Calculated properties

formula & space group & system & method & remark & result & experiment \\
\hline
tetragonal MoO$_{6}$W & P4mm & substitutional nitrogen on the oxygen site (NO) (next to 1 W), x_N = 4.17% & GGA-PBEsol & - & total spin magnetic moment of the cell 1 Bohr magnetons; maximum site-projected spin moment 0.376 Bohr magnetons & - \\
orthorhombic ClGePSn & Pmn2$_{1}$ & - & HSE06@PBE & - & computed band-gap energy 1.33 eV & - \\
orthorhombic O$_{4}$SiSn & C222$_{1}$ & neutral silicon monovacancy (VSi), periodic cell with 24 atoms & r2SCAN meta-GGA & doubtful & maximum site-projected spin moment 1.081 Bohr magnetons & - \\
MgZn4Te5 & Cm & neutral Zn vacancy (site 3 of 4), 30-atom cell, from the pure elements & GGA-PBEsol & doubtful & defect formation enthalpy ΔH$_{f}$ 2.31 eV & - \\
cubic AlN(110) & F$\bar{4}$3m & 6.2 Å thick & GGA-PBE & - & computed smallest valence-to-conduction band gap at the same k-point 2.655 eV & AlN (F-43m): smallest direct gap 5.93 eV (film, spectroscopic ellipsometry) \\
monoclinic InN$_{6}$Sc$_{5}$ & C2/m & - & HSE06 hybrid DFT & - & computed smallest valence-to-conduction band gap at the same k-point 1.583 eV & - \\
C40 TaSi2 & P6422 & (0001) surface, 8.7 Å film & PW91 & doubtful: it includes the strain energy of another functional's geometry & specific surface energy 2.33 J m-2 & - \\
Sc2Pt & Pnma & (001) surface, 8.3 Å film & GGA-PBE & - & specific surface energy 1.25 J m-2 & - \\